DFT results

Formula & Space group & System & Functional & Remark & Result & experiment \\
\hline
B4NPAs2 & Pmm2 & - & PBE+D3(BJ) & - & volume per atom 14.8 Å^3/atom & - \\
molybdenum gallium arsenide Mo$_6$GaAs & Pm$\bar{3}$, #200 & - & rev-vdW-DF2 & doubtful: it includes the strain energy of another functional's geometry & formation enthalpy -0.11 eV per atom & - \\
zirconium iodide ZrI$_4$ & P$\bar{4}$3m, #215 & (001) in-plane biaxial strain of -2% & rev-vdW-DF2 & - & ρ$_{calc}$ 4.396 g/cm³; mean nearest-neighbour (NN) spacing 2.690 Å; smallest first-neighbour distance of zirconium 2.690 Å; distance from Zr to its farthest first-shell neighbor 2.690 Å; relative change in the (001) interplanar spacing 1.482 % & unstrained ZrI4 (cubic, Pa-3): density = 4.85 g/cm³ (298 K) \\
SnCO$_4$ & P4/nbm, #125 & - & DFT-PBE & - & lattice constant a 5.118 Å; length of lattice vector c 4.033 Å; ρ$_{calc}$ 6.120 g/cm³; mean nearest-neighbour (NN) spacing 1.559 Å & - \\
magnesium antimonide Mg$_2$Sb & I4/mmm, #139 & - & PET-OMAD-S (machine-learned potential) & - & bulk modulus 46 GPa & - \\
monoclinic CsH$_2$PO$_4$ & P2$_1$/m, #11 & ε_[001] = -1.5%, uniaxial & DFT-PBEsol & - & lowest optical-branch frequency at the BZ center (negative for an imaginary mode) -417.5 cm-1; average high-frequency dielectric constant 2.461; n$_{avg}$ (long-wavelength limit, mean over directions) 1.569 & unstrained CsH2PO4 (P21/m): refractive index = 1.508 (at 589 nm, least principal value, optical microscopy) \\
ordered Ta$_{0.8}$Nb$_{0.2}$C & R$\bar{3}$m, #166 & (0001) in-plane biaxial strain of -0.5% & DFT-PBE & - & volume per atom 11.2 Å^3/atom & - \\
ordered MgS$_{0.5}$Se$_{0.5}$ & P4/mmm, #123 & under uniaxial strain of +1.5% in the [110] direction, other dimensions fixed & WC & - & effective mass of electrons 0.31 m_e & - \\
ZrHfN2 & Pmmn & -2.25% uniaxial strain along [010] & SCAN & - & average DOS within approximately ±0.2 eV of the Fermi level 0.242 states/eV per atom & - \\
hafnium oxide HfO$_2$ & P4$_2$/nmc, #137 & - & DFT-PBE & - & volume per atom 11.4 Å^3/atom & HfO2 (P21/c): volume = 11.53 Å³/atom (diffraction) \\
ordered In$_{0.75}$Ga$_{0.25}$Se$_{0.5}$S$_{0.5}$ & P3m1, #156 & (0001) in-plane biaxial strain of -3.6% & r²SCANh & - & calculated bandgap 2.23 eV & - \\
ordered CoGe$_{0.5}$Si$_{0.5}$ & P2$_1$/c, #14 & - & WC & - & calculated bandgap 0.00 eV & - \\